First-principles data

Q: What does HSE06 give for MgP2 (I4122, no. 98)?
A: The single-crystal elastic constant C44 is 33.63 GPa and the isotropic Poisson ratio (VRH) is 0.284.

Q: What does MACE-MPA-0 (machine-learned potential) give for O2PtZn (R-3m, no. 166)?
A: The single-crystal elastic constant C44 is 43.01 GPa, the maximum zone-centre vibrational frequency of the computational cell is 516.4 cm-1, the isotropic Poisson ratio (VRH) is 0.322, the longitudinal wave velocity of the polycrystalline aggregate is 4.375 km/s, the polycrystalline transverse sound velocity is 2.244 km/s and the Debye temperature from elastic constants is 327.9 K.

Task: estimate the PET-OMat-S (machine-learned potential) result for Ca4Zn2Al (R-3m).
Answer: single-crystal elastic constant C44 15.79 GPa, isotropic Poisson ratio (VRH) 0.272, longitudinal wave velocity of the polycrystalline aggregate 4.040 km/s, polycrystalline transverse sound velocity 2.260 km/s and Debye temperature from elastic constants 245.2 K

Task: estimate the HSE06 result for rutile tin dioxide (P42/mnm, no. 136).
Answer: single-crystal elastic constant C44 100.8 GPa, isotropic Poisson ratio (VRH) 0.293, longitudinal wave velocity of the polycrystalline aggregate 7.046 km/s, polycrystalline transverse sound velocity 3.809 km/s and Debye temperature from elastic constants 552.0 K
Measurements on it find a C44 of 103 GPa (single crystal, ultrasonic pulse superposition), a Poisson's ratio of 0.29 (single crystal, Voigt-Reuss-Hill average of ultrasonic elastic constants), a longitudinal speed of sound of 7.14 km/s (rutile, polycrystal), a transverse speed of sound of 3.81 km/s and a Debye temperature of 554.8 K (rutile, 298 K, from elastic constants, Hill average of measured single-crystal constants).

Task: estimate the rigid-ion Morse (force field) result for BaLi2O2 (I41/amd).
Answer: single-crystal elastic constant C44 14.48 GPa, maximum zone-centre vibrational frequency of the computational cell 960.4 cm-1, isotropic Poisson ratio (VRH) 0.324, longitudinal wave velocity of the polycrystalline aggregate 4.487 km/s, polycrystalline transverse sound velocity 2.292 km/s and Debye temperature from elastic constants 301.7 K

Task: estimate the MACE-MPA-0 (machine-learned potential) result for Pb2H2O2ClBr (P3m1).
Answer: single-crystal elastic constant C44 10.17 GPa, maximum zone-centre vibrational frequency of the computational cell 3654 cm-1, isotropic Poisson ratio (VRH) 0.360, longitudinal wave velocity of the polycrystalline aggregate 3.057 km/s, polycrystalline transverse sound velocity 1.427 km/s and Debye temperature from elastic constants 175.1 K

Q: What does SevenNet-0 (machine-learned potential) give for CNiRh2Sc (P4/mmm, no. 123)?
A: The single-crystal elastic constant C44 is 23.04 GPa, the maximum zone-centre vibrational frequency of the computational cell is 434.9 cm-1, the isotropic Poisson ratio (VRH) is 0.413, the longitudinal wave velocity of the polycrystalline aggregate is 5.516 km/s, the polycrystalline transverse sound velocity is 2.118 km/s and the Debye temperature from elastic constants is 302.5 K.

Task: estimate the PET-OMAD-S (machine-learned potential) result for C2Hf2SSeZr2 (P-6m2, no. 187) (superlattice period 1 + 1).
Answer: single-crystal elastic constant C44 135.4 GPa, maximum zone-centre vibrational frequency of the computational cell 580.6 cm-1, isotropic Poisson ratio (VRH) 0.223, longitudinal wave velocity of the polycrystalline aggregate 5.775 km/s, polycrystalline transverse sound velocity 3.450 km/s and Debye temperature from elastic constants 458.6 K